Computed values

## paraguanajuatite (bismuth selenide), 2D sheet, 1L
HSE06@PBE results
calculated band gap E_g: 1.45 eV
experimental value: Bi2Se3 (tetradymite-type, 2 quintuple layers, R-3m): optical gap = 0.8 eV (few layers, film, 2 layers, optical absorption)

## B27 titanium monosilicide, (100) surface, 6.5-Å-thick slab
PBE results
surface energy σ: 2.29 J m⁻²

## tetragonal Sr2HfRuO6 (strontium hafnium ruthenium oxide) (I4/m)
r2SCAN results
DOS within ~0.4 eV of E_F: 0.239 states/eV per atom
near-E_F spin polarization: -99.32 %
largest on-site spin moment: 1.122 Bohr magnetons

## monoclinic W3S4Se2 (Cm)
GLLB-SC results
calculated band gap E_g: 1.36 eV

## orthorhombic Hg2SSe (Pmc2_1)
PBEsol results
volume per atom: 27.2 Å³ per atom

## monoclinic chromium thiophosphate (CrPS4) (C2/m)
rev-vdW-DF2 results
a: 10.89 Å
length of lattice vector b: 7.221 Å
lattice parameter c: 6.071 Å
theoretical density: 2.941 g/cm^3
⟨d_NN⟩: 2.116 Å
angle β between the conventional lattice vectors a and c: 92.17 degrees
experimental value: a = 10.857, b = 7.248, c = 6.142 Å (powder X-ray diffraction, on the paper's own axes); CrPS4 (C2): density = 2.88 g/cm³ (directly measured density)

## rhombohedral Sn4S5Te3 (R3m)
r2SCAN results
DOS within ~0.4 eV of E_F: 0.163 states/eV per atom
G_H: 18.06 GPa
E_Hill: 46.56 GPa
single-crystal elastic constant C11: 64.56 GPa
single-crystal elastic constant C12: 30.66 GPa
single-crystal elastic constant C13: 18.85 GPa

## orthorhombic InGa3Sb2As2 (Amm2)
PET-OMat-S (machine-learned potential) results
bulk modulus B: 48 GPa

## monoclinic TaNbAsP (Pc)
PBEsol results
G_H: 113.3 GPa
E_Hill: 285.4 GPa
Poisson's ratio (Voigt–Reuss–Hill average): 0.259

## BAlN2, film, in (11-20) orientation,, thickness: approx. 9 Å, indexing: ordered cell, substitution: Sb for outermost Al
LDA results
electron affinity χ: 2.15 eV

## Ge5Si (P3m1), neutral Si-on-Ge antisite (site 2 of 5), 24-atom cell, Ge-rich
r2SCAN results
remark: doubtful: it includes the strain energy of another functional's geometry
formation enthalpy: -0.09 eV

## trigonal TaNbN (tantalum niobium nitride) (P3m1), neutral nitrogen vacancy, 27-site supercell, all Δμ = 0 relative to the elemental phases
LDA results
remark: doubtful: it includes the strain energy of another functional's geometry
formation enthalpy: 3.60 eV